DFT results

## orthorhombic TlBiO$_3$ (space group Pbcm), at the lattice parameters of TlVO$_3$
LDA results
calculated band gap: 0.70 eV

## ZnSiN2 (space group R-3m)
GW (G0W0 from PBE) results
calculated band gap: 3.20 eV

## orthorhombic Ge$_3$Si$_5$ (space group Cmm2)
HSEsol results
calculated band gap: 0.88 eV

## trigonal HfZrS$_4$ (space group P$\bar{3}$m1), +1.6% (0001) biaxial strain, out-of-plane dimension fixed
HSEsol results
calculated band gap: 1.55 eV

## PbSnTe2 (space group R-3m)
HSE06 results
calculated band gap: 0.51 eV

## NaCl-type CdTe
RPBE results
calculated band gap: 0.00 eV
experiment: CdTe (F-43m): band gap = 1.4 eV (p-type electrode)

## rhombohedral Si$_3$C (space group R3m), -1.5% uniaxial strain parallel to [1$\bar{1}$00]
LDA results
calculated band gap: 0.00 eV

## orthorhombic SnGeO$_4$ (space group Pmn2$_1$), ε$_{biax}$ = -1% in the (010) plane
HSE06@PBE results
calculated band gap: 2.48 eV

## rhombohedral Al$_2$B$_3$P$_5$ (space group R3m)
HSEsol results
calculated band gap: 0.89 eV

## trigonal WMoSe$_2$Te$_2$ (space group P3m1), +2% (0001) biaxial strain, out-of-plane dimension fixed
MS2 results
calculated band gap: 0.50 eV

## trigonal Zn$_3$SeTe$_2$ (space group P3m1)
HSE06 results
calculated band gap: 1.78 eV

## orthorhombic Ca$_3$HfZr$_2$O$_9$ (space group Cmmm)
PBE results
calculated band gap: 3.41 eV

## MgZnO2 (space group Pmn21)
PBE0@PBE results
calculated band gap: 4.17 eV
experiment: Mg0.5Zn0.5O (alloy): band gap = 4.5 eV (film)

## trigonal GaAlN$_2$ (space group P3m1), -2.4% (10$\bar{1}$0) biaxial strain, out-of-plane dimension fixed
PBE results
calculated band gap: 2.91 eV

## rhombohedral RbYS$_2$ (space group R$\bar{3}$m)
HSE06 results
calculated band gap: 3.34 eV
experiment: RbYS2 (R-3m): band gap = 4.04 eV (doped, band edge in photoluminescence excitation)

## orthorhombic Ge$_2$SiC (space group Pmm2), at a pressure of 7.5 GPa
PBEsol results
calculated band gap: 0.00 eV

## triclinic PtSSe (space group P$\bar{1}$), P$\bar{1}$ configuration, 62% heteroatomic pairs
PBE+D3(BJ) results
calculated band gap: 0.00 eV

## ZrSi5N8 (space group I-4), on the lattice of GeSi5N8
HSE06@PBE results
calculated band gap: 4.95 eV

## SnSSe, sheet
r2SCAN results
calculated band gap: 1.34 eV

## cubic SrTiO$_3$ (space group Pm$\bar{3}$m), +4.5% (001) biaxial strain, out-of-plane dimension fixed
GW (G0W0 from LDA) results
calculated band gap: 3.01 eV
experiment: unstrained SrTiO3 (cubic perovskite, Pm-3m): band gap = 3.3 eV (indirect, approximate)

## ZrSnS$_4$, sheet
LDA results
remark: doubtful: the gap is so narrow that the bands may be crossed or inverted
calculated band gap: 0.14 eV

## orthorhombic Ag$_5$CuSn$_2$ (space group Pmm2), ε$_{biax}$ = -3% in the (010) plane
vdW-DF-cx results
calculated band gap: 0.00 eV

## tetragonal ScInAl$_2$N$_4$ (space group I$\bar{4}$), +1.2% uniaxial strain parallel to [001]
LDA results
calculated band gap: 2.55 eV

## PbZnS2 (space group P-6m2)
PBE0@PBE results
calculated band gap: 2.52 eV

## hexagonal LaAuSn (space group P6$_3$mc), at the lattice parameters of LaAuGe
r2SCAN results
calculated band gap: 0.00 eV

## SnSi5 (space group C2/m)
PBE results
calculated band gap: 0.31 eV

## tetragonal HfZrO$_4$ (space group P$\bar{4}$m2), +3.6% uniaxial strain parallel to [001]
HSE06@PBE results
calculated band gap: 6.42 eV

## monoclinic HfO$_2$, ε$_{biax}$ = +1.5% in the (001) plane
HSE06@PBE results
calculated band gap: 5.79 eV
experiment: unstrained HfO2 (P21/c): band gap = 5.9 eV

## TiO2 (space group Pnma), +1% biaxial strain in the (010) plane
PBEsol+U results
calculated band gap: 3.34 eV
experiment: TiO2 (TiO2(B)): band gap = 3.0 eV (n-type)

## AlGaNSb (space group Pc), +1.5% uniaxial strain along [001], other dimensions held
LAK results
calculated band gap: 0.00 eV

## willemite-II Si$_3$N$_4$
PBEsol+D3 results
calculated band gap: 3.87 eV
experiment: Si3N4 (amorphous): band gap = 5.0 eV (298 K)

## SnGeTe$_2$, sheet, strained +2% along both in-plane axes
GLLB-SC results
calculated band gap: 1.43 eV